Simulation summary

[r2SCAN meta-GGA] ordered ScIn₀.₇₅Ga₀.₂₅O₃ (#2): computed minimum direct energy gap = 3.775 eV
[GGA-PBEsol] anatase titanium dioxide, -1.6% (001) biaxial strain: lowest ω_opt(Γ) (< 0 if imaginary) = 148.7 cm⁻¹, orientation-averaged phonon thermal conductivity at 300 K = 8.701 W/mK, κ_lat ⊥ c at 300 K = 10.37 W/mK, c-axis lattice thermal conductivity at 300 K = 5.362 W/mK, average lattice thermal conductivity of the isotopically pure crystal at 300 K = 8.727 W/mK; vs lab value: TiO2 (I41/amd): thermal conductivity = 13.9 W/(m K) (film, 345 nm, in the basal plane, 295 K, beam-offset time-domain thermoreflectance), thermal conductivity = 4.3 W/(m K) (film, 345 nm, along c, 295 K, time-domain thermoreflectance); TiO2 (anatase, I41/amd): thermal conductivity = 5.7 W/(m K) (300 nm polycrystalline sputtered film, through-thickness, electrical conductivity below 3 S/m, pulsed light heating thermoreflectance)
[r2SCAN meta-GGA] Ga1 Nb1 Ni4 (#12), -1% (010) biaxial strain (remark: without LO-TO splitting): ω_max(Γ) = 313 cm⁻¹
[GGA-PBEsol] Cu2 S1 Te2 Zr1 (#12) (remark: doubtful: the gap is so narrow that the bands may be crossed or inverted): computed band gap = 0.09 eV
[PET-MAD-S 1.6 (machine-learned potential)] As4 Be1 Si2 Zn1 (#82): bulk elastic modulus = 74 GPa
[HSE06 hybrid DFT] Ba2SrTeO6 (R-3): computed minimum direct energy gap = 5.398 eV
[r2SCAN meta-GGA] C1 Rh1 V2 (#160): phonon-limited basal-plane resistivity at 300 K = 22.31 uOhm cm, ρc (phonon-limited, 300 K) = 64.16 uOhm cm, dimensionless electron–phonon coupling λel-ph = 0.498, electronic MFP λe (T = 300 K) = 4.771 nm
[HSE06 hybrid DFT] Cu2 Ti3 (#139), at 8 GPa: volume per atom = 14.1 Å³/atom
[r2SCANh+SOC] As1 Sb1 Sr3 (#59): computed minimum direct energy gap = 1.595 eV
[GW (G0W0@HSE06)] beta-tellurium trioxide, uniaxially strained by +1.6% along [0001], zero transverse strain: computed minimum direct energy gap = 3.675 eV
[optB88-vdW] Al2 Nb1 Rh1 Ru2 (#99): density of states within about 0.2 eV of the Fermi energy = 0.500 states/eV per atom
[r2SCAN+SOC] Cu2Ga2SeTe3 (C2), -1.2% biaxial strain in the (001) plane: volume per atom = 25.6 Å³/atom
[HSE06+D3] C1 I1 N1 (#160), at 4 GPa: computed minimum direct energy gap = 5.347 eV
[LAK] Cl4 I2 Rb2 Te1 (#87), in the Cs₂TeCl₄I₂ lattice: computed band gap = 2.23 eV
[PET-OMat-S (machine-learned potential)] In3 P1 Sb2 (#44): volume per atom = 32.9 Å³/atom
[HSE06 hybrid DFT] S1 Se2 Sr3 (#164): volume per atom = 29.7 Å³/atom
[GGA-PBEsol] C1 Cr2 Sn1 (#194) (remark: without LO-TO splitting): ω_max(Γ) = 675 cm⁻¹
[GGA-PBEsol] L12 Pt3Ni (Pm-3m), +2.25% shear strain between [110] and [001]: net spin moment = 0.31 μB per atom
[r2SCAN meta-GGA] Al3 Pd1 Zr2 (#166), uniaxial strain ∥ [11̄00]: +3%: volume per atom = 17.6 Å³/atom
[DD-RSH-CAM] Ca1 F6 La1 Na1 (#143), (0001) plane strained biaxially by -3%, remaining dimensions unchanged: computed minimum direct energy gap = 13.90 eV
[PET-OMAD-S (machine-learned potential)] AgAu2Cu2 (C2/m): aggregate shear-wave velocity VS = 1.488 km s⁻¹, Debye temperature (elastic) = 204.4 K
[SevenNet-0 (machine-learned potential)] Ag1 Ba2 N1 Pt1 (#123): heat of formation = -0.56 eV/atom
[PET-MAD-S 1.6 (machine-learned potential)] Be2 Hg1 Pb1 Te4 (#156) (remark: without LO-TO splitting): ω_max(Γ) = 439 cm⁻¹
[PET-OMat-S (machine-learned potential)] Bi1 Br6 Cs1 In2 (#146) (remark: without LO-TO splitting): ω_max(Γ) = 141 cm⁻¹
[vdW-DF-C09] LaPtAsO (P4/nmm) (remark: doubtful: it includes the strain energy of another functional's geometry): heat of formation = -1.93 eV/atom
[DFT-LDA] ordered BaTe₀.₂₅S₀.₇₅ (#221) (remark: doubtful: it includes the strain energy of another functional's geometry): heat of formation = -2.02 eV/atom
[PET-OMAD-S (machine-learned potential)] ordered Mg₀.₂₅Cd₀.₂₅Zn₀.₅S (#111), +1% (001) biaxial strain: volume per atom = 21.5 Å³/atom
[DFT-LDA] perovskite rubidium calcium hydride: lowest ω_opt(Γ) (< 0 if imaginary) = 108.3 cm⁻¹
[vdW-DF2] Ba2 Mn1 O6 Te1 (#225) (remark: not the ground state): lowest ω_opt(Γ) (< 0 if imaginary) = 89.97 cm⁻¹
[r2SCAN meta-GGA] As5 Ga4 In2 P1 (#156) (remark: without LO-TO splitting): ω_max(Γ) = 360 cm⁻¹
[SCAN0] high-pressure clinoenstatite (magnesium metasilicate): computed band gap = 7.82 eV; vs lab value: MgSiO3 (enstatite, Pbca): band gap = 8.8 eV (300 K, normal-incidence specular reflectance)
[GGA-PBEsol] Au1 Bi1 Mg1 (#12), in the AgMgBi lattice: mean nearest-neighbour (NN) spacing = 2.748 Å, avg. NN distance at the Au site (10 neighbors) = 3.129 Å